First-principles data

compound  space group  system  experimental value  method  volume per atom [Å³ per atom]
ferroelectric NaNO2  -  external pressure of 2.5 GPa  NaNO2 (Imm2) at ambient pressure: volume 13.92 Å³/atom (diffraction)  PBEsol+D3  11.9
1T-HfSe2  -  uniaxial strain ∥ [0001]: -2%  -  PET-OMat-S+D3(BJ) (machine-learned potential)  23.9
ordered Hg0.25Zn0.75S0.5Se0.5  Pm, no. 6  uniaxial strain ∥ [100]: +3%  -  PBEsol  22.5
Zn6TaV3O16  Cm  -  -  r2SCAN  11.3
WSTe  R3m  -0.5% biaxial strain in the (0001) plane  -  PET-MAD-S 1.6+D3(BJ) (machine-learned potential)  21.0
ordered HfTa0.5Nb0.5Ge  P-4m2, no. 115  -  -  rev-vdW-DF2  18.4
Ra2TeF2  I4/mmm, no. 139  -  -  sX-LDA  27.2
NaScO2  I4_1/amd, no. 141  -  NaScO2 (R-3m): volume 11.77 Å³/atom (diffraction)  LDA  10.8
hexagonal Pd2Ge  P-62m  +3% biaxial strain in the (0001) plane  -  SOGGA11  15.7
zinc-blende BP  F-43m  -1.6% uniaxial strain along [001]  unstrained BP (F-43m): volume 11.77 Å³/atom (diffraction)  PET-MAD-S 1.6 (machine-learned potential)  11.6
Zr6ScGa2N3  C2/m, no. 12  -  -  r2SCAN+rVV10  16.6
TaRuRhGa  F-43m, no. 216  -  -  PBEsol  14.5
ordered WS0.5Se1.5  P-1, no. 2  -  -  r2SCAN+rVV10  20.6
ordered Hg0.5Zn0.5Se  Cm, no. 8  external pressure of 4 GPa  -  PBEsol  23.9
HfZrMoRh  P4mm, no. 99  external pressure of 9 GPa  -  optB88-vdW  17.2
VNbC2  P-6m2  -  -  MACE-MPA-0 (machine-learned potential)  12.2
Cd3Hg2STe4  Imm2  -  -  PET-OMAD-S (machine-learned potential)  32.3
Ba2MgAu  P4/mmm  -  -  PBEsol  34.4
InN  F-43m  +2.4% biaxial strain in the (001) plane  unstrained InN (P63mc): volume 15.39 Å³/atom (diffraction)  PBEsol  15.7
Sr2RuZnO6  C2/m, no. 12  -  -  HSE06  12.2
MgZnPoTe  Cc, no. 9  -  -  PET-MAD-S 1.6 (machine-learned potential)  32.5
K4OCl2  I4/mmm  -  -  PBEsol  28.9
MgAgSe2O6  C2/m, no. 12  uniaxial strain ∥ [100]: +1.2%  -  HSE12  14.9
In5Sb3S3  Pmm2, no. 25  -  -  PET-OMat-S (machine-learned potential)  34.6